Computed values

## BiSb3Se2Te4 in R3m, No. 160, (0001) plane strained biaxially by -3%
PBE+D3(BJ) results
lattice constant c: 60.76 angstrom
ρ: 7.037 g/cm³
average nearest-neighbor distance: 2.976 angstrom
shortest Bi–X distance (X in the first shell): 3.016 angstrom
longest Bi–X distance (X = first-shell neighbor): 3.049 angstrom
perpendicular strain ε⊥ along the (0001) normal: 3.285 %

## CrHg2O4 in C2/c, No. 15
r²SCAN+rVV10 results
ρ: 7.638 g/cm³
average nearest-neighbor distance: 1.811 angstrom
lattice constant a: 7.273 angstrom
cell parameter along the b axis: 13.43 angstrom
lattice constant c: 5.269 angstrom
angle β between the conventional lattice vectors a and c: 119.1 °

## SnMgS2 in P4mm
rev-vdW-DF2 results
hole effective mass mh* harmonically averaged over directions: 0.730 m_0

## antifluorite Rb2Se in Fm-3m
SCAN results
volume: 43.1 Å^3/atom
measured: volume = 42.97 Å³/atom (diffraction)

## SnCd2Te3 in I4/mmm
GGA-PBE results
lattice constant a: 4.384 angstrom
lattice constant c: 18.54 angstrom
ρ: 6.769 g/cm³
average nearest-neighbor distance: 3.063 angstrom

## Ga2InAlSb4 in P-4m2, No. 115, (100) plane strained biaxially by -1%
AM05 results
volume: 30.3 Å^3/atom

## Ga2Zn2CdO6 in R3m, No. 160
GGA-PBEsol results
calculated band gap Eg: 0.25 eV

## Sc4YN5 in I4/m, No. 87
GGA-PBEsol results
bulk modulus B: 200 GPa

## CuPt-ordered GaInAs2 in R3m, No. 160
PET-OMat-S (machine-learned potential) results
remark: without LO-TO splitting
highest optical phonon frequency at Γ: 232 cm^-1

## ZrGeO4 in I-4m2, No. 119
GGA-PBEsol results
elastic modulus C33: 262.1 GPa
elastic modulus C44: 40.03 GPa
isotropic Poisson ratio (VRH): 0.361
polycrystalline P-wave velocity: 7.139 km s⁻¹
polycrystalline shear wave velocity: 3.330 km s⁻¹
θD from the mean sound velocity: 482.2 K

## LiFePO4 in I-4, spins ferromagnetic
GGA-PBE results
maximum atom-resolved spin moment: 3.524 μ_B
measured: LiFePO4 (Pnma): ordered moment = 4.09 μB (for Fe)

## WMo3N4 in P2/m
PET-MAD-S 1.6 (machine-learned potential) results
G_VRH: 167.6 GPa
Hill-averaged Young's modulus: 425.2 GPa